GGA-PBE run on aluminium arsenide, uniaxially strained by -0.75% along [111] (remark: doubtful: the result may have an error that comes from the set-up or the analysis) finished: electron band mass = 0.33 m0 [expt.: unstrained AlAs (F-43m): electron mass = 0.71 m_e (low temperature)]
PBE+D3(BJ) run on BaCaMgTeO6 [F-43m], lattice parameters set to BaSrMgTeO6 values finished: electron band mass = 0.32 m0
GGA-PBEsol run on TaC [F-43m] finished: DOS near EF (about ±0.2 eV) = 0.358 states/eV per atom, mean Fermi velocity ⟨vF⟩ = 6.965 10⁵ m/s, G_VRH = 83.88 GPa, isotropic Young's modulus in the Voigt–Reuss–Hill (VRH) scheme = 225.2 GPa, ΔE relative to the B1 phase = 620.7 meV/atom [expt.: TaC (B1, Fm-3m): shear modulus = 220 GPa (300 K); TaC (Fm-3m): Young's modulus = 560 GPa]
GGA-PBE run on Ga3PAs2 [P3m1] finished: K0 = 67 GPa
r²SCAN run on tantalum vanadium molybdenum oxide TaVMoO8 [Cm], under biaxial strain of -1.5% in the (100) plane finished: distance from Mo to its farthest first-shell neighbor = 2.170 Å, strain perpendicular to the (100) plane = 1.118 %
GGA-PBEsol run on elemental gallium [Cmce], under biaxial strain of -0.5% in the (100) plane (remark: doubtful: the k-mesh, or the interpolation on it, may be too coarse) finished: lowest zone-center optical phonon frequency (negative if imaginary) = 65.65 cm-1
PBE+U run on silver iron molybdenum oxide AgFeMo2O8 [P2/c] finished: lattice parameter a = 10.09 Å, cell parameter along the b axis = 5.838 Å, lattice parameter c = 5.008 Å, conventional unit-cell parameter β = 90.00 deg
SCAN run on indium gallium aluminum phosphide InGaAlP3 [Pmm2] finished: calculated electronic band gap = 1.60 eV
revPBE run on Hf3SiO8 [Immm] finished: electron band mass = 0.72 m0
GFN1-xTB (tight binding) run on 2H-WS2 [P63/mmc], -2.25% uniaxial strain along [11-20], other dimensions held (remark: doubtful: it relaxed to a cell whose proportions differ from the given one's by over 8%) finished: electron band mass = 0.78 m0
GGA-PBEsol run on barium gallium tantalum oxide Ba2GaTaO6 [P4/mmm], under biaxial strain of +1.2% in the (100) plane finished: calculated minimum direct band gap = 1.754 eV
PET-OMat-S (machine-learned potential) run on intermetallic Ti3Zn5 [P4/mmm] finished: K0 = 98 GPa
PET-OMat-S (machine-learned potential) run on rock-salt SnSe [Fm-3m] finished: volume = 27.8 Å3/atom [expt.: volume = 27.27 Å³/atom (diffraction)]
PET-OMat-S (machine-learned potential) run on Cd2ZnS2Se [I-4m2], (001) in-plane biaxial strain of +1%, no out-of-plane cell relaxation (remark: without LO-TO splitting) finished: top zone-centre optical mode = 272 cm-1
TPSS run on titanium molybdenum nitride TiMoN2 [P-6m2], lattice parameters set to ZrMoN2 values finished: DOS near EF (about ±0.2 eV) = 0.505 states/eV per atom, mean Fermi velocity ⟨vF⟩ = 3.499 10⁵ m/s
r²SCAN run on Nb4As3P [C2], -0.8% biaxial strain in the (010) plane finished: lattice parameter a = 4.809 Å, cell parameter along the b axis = 11.76 Å, lattice parameter c = 4.811 Å, mass density = 7.659 g/cm³, average nearest-neighbor distance = 2.577 Å, min. Nb–1NN distance = 2.559 Å